First-principles data

compound & symmetry & system & experiment & theory & remark & result \\
\hline
CuSnOF7 & P-1 & - & - & r2SCAN+rVV10 & - & volume 12.8 Å³/atom \\
tetragonal tellurium(IV) oxide (TeO2) & I-42d & - & TeO2 (P41212): formation enthalpy -322.6 kJ/mol, or -1.115 eV/atom (298 K) & r2SCAN+D4 & - & heat of formation -1.02 eV per atom \\
monoclinic Li2 Se8 Ti5 & C2/m & - & - & DFT (r2SCAN) & - & volumetric mass density 5.05 g/cm³; atomization energy per atom 4.50 eV per atom; DOS at EF 0.158 per eV per atom \\
monoclinic C1 O4 Si1 & C2 & - & - & r2SCAN+rVV10 & - & magnetic moment per atom 0.00 μB/atom \\
tetragonal Ca2 La4 N6 Ni3 & I4mm & - & - & DFT (r2SCAN) & - & E-modulus 133 GPa \\
CuFe2HfC2O4F12 & C2/c & - & - & r2SCAN+rVV10 & - & shear elastic modulus 26 GPa; E-modulus 67 GPa \\
trigonal dilithium oxide (Li2O) & P-3 & - & Li2O (Fm-3m): optical gap 6.6 eV (optical absorption) & hybrid DFT (HSE06) & - & computed bandgap energy 6.62 eV \\
La3Ni4 & Cmcm & - & - & DFT (r2SCAN) & - & compression modulus 77 GPa \\
Co3B7O13I & R3c & - & - & r2SCAN+U & - & max. atomic moment 2.58 μ_B; saturation magnetisation μ_0M_s 0.00 T; energy advantage of parallel spin alignment over the best alternative arrangement -9 meV per magnetic atom \\
monoclinic Al2 Fe2 H12 Na1 & C2 & - & - & a learned potential, on a structure that the potential relaxed and DFT didn't & - & mean atomic volume of the structure optimised with a machine-learned potential and not with DFT 9.22 Å³/atom; MLIP formation energy (MLIP-relaxed structure, no DFT relaxation) -0.039 eV per atom; MLP-predicted formation energy with respect to competing phases for a structure relaxed by the MLP only, without DFT 90 meV/atom \\
Mo2O3 & Pbcn & - & - & DFT (r2SCAN) & - & volumetric mass density 7.69 g/cm³; energy relative to competing phases 115 meV/atom; atomization energy per atom 5.74 eV per atom \\
monoclinic ordered Mo5Ge0.4Si1.6 & C2/c & no spin & - & DFT (r2SCAN) & - & volumetric mass density 8.98 g/cm³; atomization energy per atom 5.57 eV per atom; DOS at EF 0.505 per eV per atom \\
calcite-type aluminium orthoborate & R-3c & - & - & hybrid DFT (HSE06) & - & computed direct band gap 8.06 eV \\
triclinic Ba1 Fe1 Sn1 & P-1 & - & - & DFT (r2SCAN) & the magnetic order is undecided & max. atomic moment 2.97 μ_B; saturation magnetisation μ_0M_s 0.34 T; magnitude of the spin polarization at the Fermi level 29 % \\
orthorhombic Ba1 Mn3 S4 & Cmc21 & - & - & DFT (r2SCAN) & - & volume 23.4 Å³/atom \\
tetragonal Cr3 N8 Th4 & I4/mmm & double counting: following, bands: pbesol, kelvin: 600 & - & PBEsol+DMFT at 600 K & - & magnetic-ion share of the DMFT DOS at the gap edge where that share is smaller (0 if gapless or if a wide band sets the gap) 0.00 % \\
tetragonal Ac1 Fe1 O6 Re1 Sr1 & P4/mmm & - & - & r2SCAN+U & - & computed bandgap energy 0.91 eV \\
Ga4Al2Te3S3 & Cmc21 & - & - & r2SCAN+rVV10 & - & computed direct band gap 1.39 eV \\
orthorhombic In1 Mo3 N5 & Amm2 & - & - & DFT (r2SCAN) & - & volumetric mass density 7.18 g/cm³; energy relative to competing phases 146 meV/atom; atomization energy per atom 5.12 eV per atom; DOS at EF 0.29 per eV per atom \\
Ti2VTeSe4 & P-1 & - & - & r2SCAN+rVV10 & - & heat of formation -1.16 eV per atom \\
CuW2O6 & Pmma & - & - & DFT (r2SCAN) & - & volumetric mass density 7.24 g/cm³; energy relative to competing phases 42 meV/atom; atomization energy per atom 6.11 eV per atom; DOS at EF 0.11 per eV per atom \\
tetragonal Al2 Co1 Se4 & I-4 & - & - & r2SCAN+rVV10 & - & volumetric mass density 4.32 g/cm³; energy relative to competing phases -3 meV/atom; atomization energy per atom 4.13 eV per atom \\
rhombohedral Ca1 Cu3 Li1 O12 Ru3 & R-3 & - & - & r2SCAN+U & - & shear elastic modulus 91 GPa; E-modulus 234 GPa \\
tetragonal Ga1 S2 & P-4m2 & - & - & r2SCAN+rVV10 & - & magnetic moment per atom 0.00 μB/atom \\